Computed values

Compound, Symmetry, System, Functional, Remark, Result, experiment
Gd3Ga5O12, Ia-3d, -, HSE06+D3, -, V/N 11.6 Å3/atom, volume = 11.87 Å³/atom (diffraction)
Hf5Sn3, P6_3/mcm, -, r2SCAN, -, V/N 21.8 Å3/atom, volume = 22.19 Å³/atom (diffraction)
hexagonal LaBr3, P63/m, -, revPBE, -, V/N 34.5 Å3/atom, volume = 30.98 Å³/atom (diffraction)
wurtzite-stannite Li2CdGeS4, -, -, MS2, -, computed band-gap energy 2.90 eV, "band gap = 3.05 eV (powder, diffuse reflectance)"
HT-LiCoO2, -, -, LDA, -, unit cell dimension a 2.786 Å; lattice parameter c 13.542 Å, "a = 2.82, c = 14.06 Å (layered)"
hcp Co, P63/mmc, -, optB88-vdW, -, spin magnetic moment μ_S on the cobalt atom 1.65 μ_B, "ordered moment = 1.71 μB (powder, for Co)"
anti-CdCl2-type Y2C, -, -, HSE06, -, unit cell dimension a 3.611 Å; lattice parameter c 18.378 Å, "a = 3.617, c = 17.96 Å (anti-CdCl2 type)"
scheelite-type SrMoO4, I4_1/a, -, HSEsol, the highest of several in any direction, LO phonon frequency at Γ 954 cm-1, -
double perovskite Ba2NiWO6, -, -, optB88-vdW, -, unit cell dimension a 8.095 Å, a = 8.067 Å (powder XRD)
orthorhombic I, -, on the r2SCAN+rVV10 structure, "G0W0@r2SCAN, plus r2SCAN's shift by spin-orbit coupling", -, computed direct gap E_g^dir 2.11 eV, band gap = 1.3 eV
NbF5, C2/m, -, RPBE, it relaxed far from the starting structure, E_f -3.06 eV/atom, formation enthalpy = -1814.7 kJ/mol (298 K)
NdB4, P4/mbm, -, AM05, -, V/N 10.5 Å3/atom, volume = 10.56 Å³/atom (diffraction)